Computed values

We ran PBE+U on Cr₂Na₂O₇Ti [Fmmm] and found that its lattice constant a is 5.851 Å, its lattice constant b is 11.21 Å and its lattice constant c is 16.73 Å.
We ran PBEsol on Mn₂Ni₅Pt [Cmmm] ([100] axis strained uniaxially by +1%) and found that its lattice constant a is 7.235 Å, its lattice constant b is 7.166 Å, its lattice constant c is 3.546 Å, its density is 10.81 g/cm³, its mean distance to the nearest neighbour is 2.492 Å and its shortest distance from Ni to its first shell of neighbours is 2.466 Å.
We ran PBEsol on Br₄CoCr [Cmmm] (at 4 gigapascals) and found that its lattice constant a is 8.127 Å, its lattice constant b is 8.306 Å, its lattice constant c is 3.727 Å, its density is 5.684 g/cm³, its mean distance to the nearest neighbour is 2.464 Å and its shortest distance from Co to its first shell of neighbours is 2.462 Å.
We ran PBE on a sheet of MnGaAlSe4 and found that its lattice constant a is 3.889 Å, its mean distance to the nearest neighbour is 2.461 Å and its height between the outermost atoms is 9.809 Å.
When Ga₂STe [Fmmm] (at 4 gigapascals) is calculated with PBEsol, the lattice constant a is 6.304 Å, the lattice constant b is 10.31 Å, the lattice constant c is 10.51 Å, the density is 5.820 g/cm³, the mean distance to the nearest neighbour is 2.577 Å and the mean distance from the Ga site to its first shell of neighbours is 3.104 Å.
We ran PBE on ILiO₆Pb₂ [Fm-3m] (biaxially strained by +3% in the (111) plane) and found that its lattice constant a is 8.195 Å, its density is 7.787 g/cm³, its mean distance to the nearest neighbour is 2.098 Å, its shortest distance from O to its first shell of neighbours is 1.910 Å, its longest distance from O to its first shell of neighbours is 2.189 Å and its strain normal to the (111) plane is -1.830 %.
When AlIn₂N₃ [P3m1] (biaxially strained by +2% in the (0001) plane) is calculated with PBE, the lattice constant a is 3.485 Å, the lattice constant c is 16.59 Å, the density is 5.685 g/cm³, the mean distance to the nearest neighbour is 2.050 Å, the shortest distance from Al to its first shell of neighbours is 1.887 Å and the longest distance from Al to its first shell of neighbours is 2.075 Å.
We ran PBE+D3(BJ) on CuO [P6₃/mmc] (biaxially strained by +1% in the (0001) plane) and found that its lattice constant a is 3.237 Å, its lattice constant c is 16.75 Å, its density is 5.213 g/cm³, its mean distance to the nearest neighbour is 1.870 Å, its shortest distance from O to its first shell of neighbours is 1.869 Å and its longest distance from O to its first shell of neighbours is 1.870 Å. As measured, unstrained CuO (C2/c) has a density of 6.48 g/cm³.
We ran PBE on bcc Fe [Im-3m] and found that its lattice constant a is 2.840 Å, its density is 8.097 g/cm³ and its mean distance to the nearest neighbour is 2.459 Å. In the lab, it shows a = 2.86 Å (bcc, 298 K) and a density of 7.87 g/cm³ (α).
When laffittite (AgAsHgS₃) is calculated with PBE, the lattice constant a is 6.783 Å, the lattice constant b is 11.50 Å, the lattice constant c is 7.911 Å, the density is 5.616 g/cm³, the mean distance to the nearest neighbour is 2.370 Å and the β of the conventional cell is 113.2 °. In experiments on it, a = 6.643, c = 7.732 Å (X-ray diffraction, on the paper's own axes) and the density is 6.15 g/cm³ (laffittite, calculated from lattice parameters, X-ray).
When MoNbSe₈W₂ [Pmm2] ([001] axis strained uniaxially by -2.4%) is calculated with PBE+D3(BJ), the lattice constant a is 3.333 Å, the lattice constant b is 12.66 Å, the lattice constant c is 5.604 Å, the density is 8.341 g/cm³, the mean distance to the nearest neighbour is 2.526 Å and the shortest distance from W to its first shell of neighbours is 2.516 Å.
We ran PBEsol on O₈Ti₃Zr [Pm] ([100] axis strained uniaxially by +2%) and found that its lattice constant a is 6.157 Å, its lattice constant b is 3.814 Å, its lattice constant c is 9.007 Å, its density is 2.848 g/cm³, its mean distance to the nearest neighbour is 1.859 Å and its shortest distance from Zr to its first shell of neighbours is 1.938 Å.
We ran PBE on Li₂NbO₆Ta [R-3] and found that its lattice constant a is 5.210 Å, its lattice constant c is 13.85 Å, its density is 5.870 g/cm³, its mean distance to the nearest neighbour is 1.998 Å, its shortest distance from Ta to its first shell of neighbours is 1.999 Å and its longest distance from Ta to its first shell of neighbours is 1.999 Å.
We ran r2SCAN on NaLiTa2S6 [Cmmm] and found that its lattice constant a is 9.158 Å, its lattice constant b is 9.187 Å, its lattice constant c is 4.834 Å, its density is 4.771 g/cm³ and its mean distance to the nearest neighbour is 2.506 Å.
When LaNi₂P₂ [I4/mmm] ([110] axis strained uniaxially by -2%) is calculated with PBE, the lattice constant a is 3.979 Å, the density is 6.852 g/cm³, the mean distance to the nearest neighbour is 2.454 Å, the shortest distance from La to its first shell of neighbours is 3.058 Å, the longest distance from La to its first shell of neighbours is 3.145 Å and the mean transverse strain is 0.717 %. When unstrained LaNi2P2 (I4/mmm) is measured, a = 4.01, c = 9.604 Å (295 K, X-ray diffraction).
We ran PBEsol on Ge₃O₈Si [P2] (biaxially strained by -1.5% in the (100) plane) and found that its lattice constant a is 4.319 Å, its lattice constant b is 5.194 Å, its lattice constant c is 4.647 Å, its density is 5.958 g/cm³, its mean distance to the nearest neighbour is 1.814 Å and its shortest distance from Si to its first shell of neighbours is 1.770 Å.
We ran PBE on InGa3N2As2 [Pm] and found that its lattice constant a is 6.169 Å, its lattice constant b is 3.708 Å, its lattice constant c is 6.461 Å, its density is 5.639 g/cm³, its mean distance to the nearest neighbour is 2.125 Å and its β of the conventional cell is 90.02 °.
We ran PBE on C₂NbSi [P6₃mc] and found that its lattice constant a is 3.224 Å, its lattice constant c is 11.05 Å, its density is 4.841 g/cm³, its mean distance to the nearest neighbour is 1.966 Å, its shortest distance from Si to its first shell of neighbours is 1.928 Å and its longest distance from Si to its first shell of neighbours is 1.958 Å.
When AgInBi2 [Immm] is calculated with PBE, the lattice constant a is 3.541 Å, the lattice constant b is 4.678 Å, the lattice constant c is 13.88 Å, the density is 9.256 g/cm³, the mean distance to the nearest neighbour is 3.013 Å and the shortest distance from Bi to its first shell of neighbours is 3.093 Å.
When Au₄LaO₈Rb [I-4] is calculated with PBEsol, the lattice constant a is 6.283 Å, the lattice constant c is 10.18 Å, the density is 9.427 g/cm³, the mean distance to the nearest neighbour is 2.092 Å, the shortest distance from Au to its first shell of neighbours is 1.997 Å and the longest distance from Au to its first shell of neighbours is 2.010 Å.
When Al₃C₃Sc [P6₃/mmc] is calculated with PBEsol, the lattice constant a is 3.345 Å, the lattice constant c is 16.64 Å, the density is 3.335 g/cm³, the mean distance to the nearest neighbour is 2.060 Å, the shortest distance from C to its first shell of neighbours is 1.931 Å and the longest distance from C to its first shell of neighbours is 2.058 Å. Measurements on Al3C3Sc (P63/mmc) find a = 3.355, c = 16.776 Å.
We ran PBE on BaSb₆Zr [C2/m] (biaxially strained by -1.2% in the (001) plane) and found that its lattice constant a is 15.09 Å, its lattice constant b is 4.254 Å, its lattice constant c is 9.672 Å, its density is 6.217 g/cm³, its mean distance to the nearest neighbour is 2.980 Å and its shortest distance from Sb to its first shell of neighbours is 2.876 Å.
When GaAlO3 [Cm] is calculated with PBEsol, the lattice constant a is 12.07 Å, the lattice constant b is 2.981 Å, the lattice constant c is 5.720 Å, the density is 4.811 g/cm³, the mean distance to the nearest neighbour is 1.826 Å and the β of the conventional cell is 103.8 °.
When 4H-SiC [P63mc] (+2% biaxial strain in the (0001) plane) is calculated with PBE, the lattice constant a is 3.156 Å, the lattice constant c is 10.09 Å, the density is 3.060 g/cm³, the mean distance to the nearest neighbour is 1.905 Å, the shortest distance from C to its first shell of neighbours is 1.902 Å and the longest distance from C to its first shell of neighbours is 1.925 Å. Experiment gives unstrained SiC (4H, P63mc) a = 3.073, c = 10.053 Å (300 K, X-ray diffraction) and a density of 3.22 g/cm³ (298 K, from lattice parameters).